Simulation summary

monoclinic BiCsGeS$_{4}$ (P2$_{1}$/c, no. 14) | optB88-vdW | atomic volume: 28.7 Å3/atom; vs expt.: volume = 28.72 Å³/atom (153 K, diffraction)
α-bismuth tantalate | rev-vdW-DF2 | atomic volume: 14.0 Å3/atom; vs expt.: volume = 13.72 Å³/atom (diffraction)
D022 tantalum trialuminide (I4/mmm, no. 139) | AM05 | atomic volume: 15.6 Å3/atom; vs expt.: volume = 15.75 Å³/atom (293 K, diffraction)
red bronze Mo$_{3}$KO$_{9}$ (C2/m, no. 12) | HSE06+D3 | atomic volume: 13.3 Å3/atom; vs expt.: volume = 13.59 Å³/atom (diffraction)
Cd2EuP2 (P-3m1) | vdW-DF2 | atomic volume: 25.7 Å3/atom
monoclinic nickel tungstate (P2/c, no. 13) | rev-vdW-DF2 | atomic volume: 10.6 Å3/atom; vs expt.: volume = 10.65 Å³/atom (diffraction)
InSb2S4Cl (C2/m) | revPBE+D3 | atomic volume: 23.2 Å3/atom; vs expt.: volume = 24.32 Å³/atom (293 K, diffraction)
Tl2TeBr6 (P4/mnc) | r²SCAN0 | atomic volume: 33.8 Å3/atom; vs expt.: volume = 33.10 Å³/atom (diffraction)
triclinic CuCsS$_{6}$ (P$\bar{1}$, no. 2) | LDA | atomic volume: 22.8 Å3/atom; vs expt.: volume = 25.24 Å³/atom (diffraction)
NaMnF3 (Pnma) | LAK | atomic volume: 12.5 Å3/atom; vs expt.: volume = 12.76 Å³/atom (diffraction)
3R-copper aluminum oxide | r2SCAN | atomic volume: 9.9 Å3/atom; vs expt.: volume = 10.04 Å³/atom (diffraction)
jadarite LiNaHSiB$_{3}$O$_{8}$ | PBE | atomic volume: 10.3 Å3/atom; vs expt.: volume = 9.90 Å³/atom (298 K, diffraction)